Within SCAN0, hexagonal NaNbTe2 (P-6m2) is found to have a calculated lowest direct bandgap of 1.996 eV. trigonal LaAgZnAs2 (P3m1) was studied in HSE12s, where its calculated lowest direct bandgap equals 0.834 eV. hexagonal calcium nitride (P63/mmc) was studied in hybrid DFT (HSE06), where its calculated lowest direct bandgap equals 2.347 eV. When Ca3N2 (α, anti-bixbyite, Ia-3) is measured, the band gap is 1.55 eV. Within DD-r²SCANH, tetragonal MgAl2Te4 (P-42m) is found to have a calculated lowest direct bandgap of 2.809 eV. monoclinic AgHfNbO5 (C2/c) (in the unit cell of AgHfVO5) was studied in HISS, where its calculated lowest direct bandgap equals 4.514 eV. Within PBE0-1/3, monoclinic CsRb3Tl2In2Te4 (Pm) is found to have a calculated lowest direct bandgap of 2.733 eV. Within TASK, rhombohedral NaBiHf2O6 (R3) (uniaxial strain ε = +2% along [11-20]) is found to have a calculated lowest direct bandgap of 4.688 eV. Within hybrid DFT (HSE06), orthorhombic GaBNP (Pmc21) (uniaxial strain ε = -3.6% along [100]) is found to have a calculated lowest direct bandgap of 1.349 eV. trigonal Ca2MgS3 (P-3m1) was studied in DFT (LDA), where its calculated lowest direct bandgap equals 3.103 eV. Within DFT (PBEsol), rhombohedral cesium lead tribromide (R-3c) (+3% equibiaxial strain in (0001), other strain components zero) is found to have a calculated lowest direct bandgap of 1.841 eV. In5Sb3S3 (Pmm2) was studied in LAK, where its calculated lowest direct bandgap equals 0.312 eV. Ga3AlN4 (R3m) was studied in TASK, where its calculated lowest direct bandgap equals 3.271 eV. When Ga3AlN4 (alloy, P63mc) is measured, the band gap is 3.95 eV (film, 106 nm, 300 K, spectroscopic ellipsometry). ScGaN2 (C2/m) (on the lattice of ScInN2) was studied in hybrid DFT (HSE06), where its calculated lowest direct bandgap equals 1.915 eV. Within HSE03, tetragonal Cs2BaPtO4 (I-4m2) (remark: doubtful) is found to have a calculated lowest direct bandgap of 0.445 eV. Within DFT (PBEsol), M'-lutetium tantalate (-2.4% equibiaxial strain in (100)) is found to have a calculated lowest direct bandgap of 4.164 eV. orthorhombic Cs2Pt3Se4 (Fmmm) was studied in r²SCAN50, where its calculated lowest direct bandgap equals 4.969 eV.